First-principles data

[GGA-PBEsol] ordered ZnSe0.5Te0.5 (P3m1): a = 4.135 Å, unit-cell parameter c = 6.791 Å
[GGA-PBEsol] nickel trialuminide (R-3m): a = 2.816 Å, unit-cell parameter c = 24.81 Å, crystallographic density D_x = 4.082 g/cc, mean distance to the closest neighbouring atom = 2.536 Å, shortest nearest-neighbor distance = 2.443 Å; vs experiment: NiAl3 (Pnma): density = 3.957 g/cm³ (X-ray)
[GGA-PBEsol] Ga7Al7Sb2As12 (R3), far configuration: a = 10.76 Å, unit-cell parameter c = 19.92 Å, closest separation of the Sb atom pair = 7.034 Å
[PBE+D3(BJ)] Ti2ZrSSe5 (P3m1), Bi substituting for Se (site 3 of 5), 20% Bi: a = 3.542 Å, unit-cell parameter c = 18.41 Å, average bond length at the dopant site (3 nearest neighbors) = 3.026 Å, lattice volume change on a per-atom basis = 4.008 %
[PBE+D3(BJ)] MnBi2Se2Te2 (P1), I atom occupying a Se lattice site (I(Se)) (next to 3 Bi), 1 in every 8 substituted: a = 4.174 Å, unit-cell parameter b = 4.191 Å, unit-cell parameter c = 13.41 Å, average bond length at the dopant site (3 nearest neighbors) = 3.204 Å, lattice volume change on a per-atom basis = 2.993 %
[GGA-PBEsol] tetragonal LaC2 (I4/mmm), Y substituting for La, 1 in 8: a = 3.859 Å, unit-cell parameter c = 6.483 Å, average bond length at the dopant site (10 nearest neighbors) = 2.687 Å, lattice volume change on a per-atom basis = -2.247 %
[GGA-PBEsol] tin disulfide (Fd-3m), Al atom occupying a Sn lattice site (Al(Sn)), 12.5% Al substitution: a = 10.25 Å, average bond length at the dopant site (6 nearest neighbors) = 2.441 Å, lattice volume change on a per-atom basis = -2.839 %
[r²SCAN] elpasolite (dipotassium sodium hexafluoroaluminate), Ca atom occupying a Na lattice site (Ca(Na)), 1 in every 4 substituted: a = 8.203 Å, average bond length at the dopant site (6 nearest neighbors) = 2.251 Å, lattice volume change on a per-atom basis = 5.029 %
[r²SCAN] TiGe2O6 (C2/c): a = 9.974 Å, unit-cell parameter b = 8.902 Å, unit-cell parameter c = 5.563 Å, crystallographic density D_x = 4.133 g/cc, mean distance to the closest neighbouring atom = 1.756 Å, lattice parameter β (conventional cell) = 109.8 °
[GGA-PBE] Co2HfSi2 (I4/mmm), -1.5% biaxial strain in the (001) plane, indexed on the ordered cell: a = 3.680 Å, unit-cell parameter c = 9.697 Å
[PBE+D3(BJ)] tungsten sulfoselenide (P-6m2): a = 3.214 Å, unit-cell parameter c = 24.93 Å
[GGA-PBEsol] monoclinic lanthanum oxyorthosilicate, In atom occupying a Si lattice site (In(Si)), 1 in every 4 substituted: a = 9.481 Å, unit-cell parameter b = 7.487 Å, unit-cell parameter c = 6.993 Å, average bond length at the dopant site (4 nearest neighbors) = 2.036 Å, lattice volume change on a per-atom basis = 2.735 %
[r²SCAN] low quartz (silica), N atom occupying an O lattice site (N(O)), 1 in every 18 substituted: a = 4.940 Å, unit-cell parameter c = 5.433 Å, average bond length at the dopant site (2 nearest neighbors) = 1.706 Å, lattice volume change on a per-atom basis = 0.834 %
[r²SCAN] Mg2AlN2I (I-4m2): a = 3.905 Å, unit-cell parameter c = 11.50 Å
[GGA-PBEsol] Cs2PbGeI6 (Fm-3m): a = 12.08 Å, crystallographic density D_x = 4.924 g/cc, mean distance to the closest neighbouring atom = 3.209 Å, mean interatomic distance between iodine and its 2 nearest neighbouring atoms = 3.020 Å
[GGA-PBE] SnSi3 (P-3m1): a = 4.056 Å, unit-cell parameter c = 13.45 Å, crystallographic density D_x = 3.518 g/cc, mean distance to the closest neighbouring atom = 2.435 Å, shortest distance between non-H atoms = 2.372 Å
[GGA-PBE] PbSnSSe (R3m), N atom occupying a S lattice site (N(S)), 14.3% N substitution: a = 4.235 Å, unit-cell parameter c = 20.99 Å, average bond length at the dopant site (6 nearest neighbors) = 2.844 Å, lattice volume change on a per-atom basis = -1.560 %
[GGA-PBE] MgZnGeO4 (C2/m), N atom occupying an O lattice site (N(O)) (site 1 of 3), 6.25% N substitution: a = 10.39 Å, unit-cell parameter b = 6.165 Å, unit-cell parameter c = 5.055 Å, ⟨d_NN⟩ at the dopant site = 1.787 Å, lattice volume change on a per-atom basis = 0.336 %
[r²SCAN] TiTaMo2Si8 (C222), Ga atom occupying a Si lattice site (Ga(Si)) (next to 3 Mo, 5 Si, 1 Ta and 1 Ti), 6.25% Ga substitution: a = 8.329 Å, unit-cell parameter b = 8.565 Å, unit-cell parameter c = 4.691 Å, average bond length at the dopant site (10 nearest neighbors) = 2.682 Å, lattice volume change on a per-atom basis = 0.584 %
[rev-vdW-DF2] Ge2As2Te5 (P-3m1): a = 4.144 Å, unit-cell parameter c = 16.71 Å; vs experiment: a = 4.084, c = 17.01 Å (trigonal)
[GGA-PBEsol] zinc-blende silicon carbide, B atom occupying a Si lattice site (B(Si)), 1 in every 16 substituted: a = 4.328 Å, average bond length at the dopant site (4 nearest neighbors) = 1.741 Å, lattice volume change on a per-atom basis = -2.105 %
[GGA-PBEsol] IrSn2 (Fm-3m), Sb substituting for Sn, 12.5% Sb: a = 6.344 Å, average bond length at the dopant site (4 nearest neighbors) = 2.734 Å, lattice volume change on a per-atom basis = 0.298 %
[GGA-PBE] scandium aluminate (R-3): a = 5.076 Å, unit-cell parameter c = 13.86 Å, crystallographic density D_x = 3.864 g/cc, mean distance to the closest neighbouring atom = 1.936 Å, shortest nearest-neighbor distance = 1.909 Å; vs experiment: ScAlO3 (perovskite, Pnma): density = 4.28 g/cm³
[r²SCAN] SnGeSeTe (R3m): a = 4.206 Å, unit-cell parameter c = 22.06 Å
[PBE+D3(BJ)] ordered MoS1.5Se0.5 (Pmn21): a = 3.180 Å, unit-cell parameter b = 5.503 Å, unit-cell parameter c = 12.27 Å, crystallographic density D_x = 5.680 g/cc, mean distance to the closest neighbouring atom = 2.419 Å, mean interlayer d-spacing = 6.132 Å
[GGA-PBE] wurtzite zinc telluride, Ga atom occupying a Zn lattice site (Ga(Zn)), 12.5% Ga doping, +1% biaxial strain in the (0001) plane: a = 4.403 Å, unit-cell parameter c = 7.169 Å, average bond length at the dopant site (4 nearest neighbors) = 2.802 Å, lattice volume change on a per-atom basis = 0.839 %
[GGA-PBEsol] copper(I) oxide (P42/nnm), N atom occupying an O lattice site (N(O)), +0.8% biaxial strain in the (001) plane, 1/8 doping: a = 4.283 Å, unit-cell parameter c = 4.124 Å, average bond length at the dopant site (4 nearest neighbors) = 1.794 Å, lattice volume change on a per-atom basis = -0.431 %
[GGA-PBEsol] CdHgTe2 (P3m1), Li substituting for Hg, 1 in 9: a = 4.572 Å, unit-cell parameter c = 7.517 Å, average bond length at the dopant site (4 nearest neighbors) = 2.700 Å, lattice volume change on a per-atom basis = -1.412 %
[GGA-PBE] Ge3Si5 (P3m1): a = 3.926 Å, unit-cell parameter c = 12.97 Å
[PBE+D3(BJ)] WMoS3Se (Cm): a = 25.20 Å, unit-cell parameter b = 3.183 Å, unit-cell parameter c = 5.509 Å, lattice parameter β (conventional cell) = 102.5 °
[GGA-PBEsol] ZrTa2C3 (P-3m1), Ti substituting for Ta, 1 in 8: a = 3.183 Å, unit-cell parameter c = 7.808 Å, average bond length at the dopant site (6 nearest neighbors) = 2.215 Å, lattice volume change on a per-atom basis = -0.612 %
[GGA-PBE] Cu3SbSe4 (I-42m): a = 5.722 Å, unit-cell parameter c = 11.41 Å; vs experiment: a = 5.649, c = 11.243 Å (tetragonal permingeatite, ceramic, XRD)